Calculated properties

vdW-DF2 gives B2 CsI a bulk modulus of 12 GPa. When it is measured, the bulk modulus is 11.9 GPa (CsCl structure, from equation-of-state fit, high-pressure X-ray diffraction).

HSE06+D3 gives CaFe4Sb12 (Im-3) (remark: in its own antiferromagnetic order) a magnetization M of 0.00 Bohr magnetons per atom.

BEEF-vdW gives YNiC₂ (Amm2) an atomic volume of 12.3 Å³ per atom.

DFT (r2SCAN) predicts that chalcopyrite AgGaS₂ (I4̄2d) has a lattice parameter a of 5.758 Å and a c of 10.384 Å. In the lab, it shows a = 5.75, c = 10.29 Å (chalcopyrite, 298 K).

MS2 gives stephanite (Ag₅SbS₄) (remark: it relaxed far from the starting structure) an atomic volume of 20.3 Å³ per atom. When Ag5SbS4 (Cmc21) is measured, the volume is 20.87 Å³/atom (diffraction).

BEEF-vdW gives CsGdZnTe3 (Cmcm) a Gd spin moment of 6.89 μB.

DFT (PBE) gives CrCl3 (C2/m) an atomic volume of 26.8 Å³ per atom. As measured, CrCl3 (P3212) has a volume of 22.60 Å³/atom (diffraction).

HSEsol gives Ba₃Cr₂O₈ (R3̄m) a heat of formation of -2.54 eV per atom.

r2SCAN0 predicts that Cr3Si (Pm-3n) has a heat of formation of -0.05 eV per atom. When it is measured, the formation enthalpy is -30 kcal/mol (298 K).

SCAN gives double perovskite Ba2MgWO6 (Fm-3m) a lattice parameter a of 8.091 Å. Experimentally, it has a = 8.101 Å (single crystal, 100 K, single-crystal X-ray diffraction).

vdW-DF3-opt2 predicts that beta-FeB has a lattice parameter a of 5.378 Å, a length of lattice vector b of 2.936 Å and a c of 3.972 Å. In the lab, it shows a = 5.501, b = 2.948, c = 4.06 Å (powder X-ray diffraction, on the paper's own axes).

optB88-vdW gives double perovskite La₂MgTiO₆ a heat of formation of -3.58 eV per atom.

DFT-LDA predicts that Li2O (Fm-3m) has a bulk modulus of 94 GPa. In experiments on it, the bulk modulus is 82 GPa (300 K, from elastic constants by inelastic neutron scattering).

SCAN gives Bi₂ZnB₂O₇ (Pba2) a lattice parameter a of 10.808 Å, a length of lattice vector b of 10.977 Å and a c of 4.894 Å. When it is measured, a = 10.823, b = 11.016, c = 4.884 Å (293 K, diffraction, on the paper's own axes).

HSE06+D3 gives cubic TiH₂ an atomic volume of 6.7 Å³ per atom. When TiH2 (Fm-3m) is measured, the volume is 7.25 Å³/atom (diffraction).

DFT (PBE) gives Mn5Si3-type Y₅Si₃ an atomic volume of 24.7 Å³ per atom.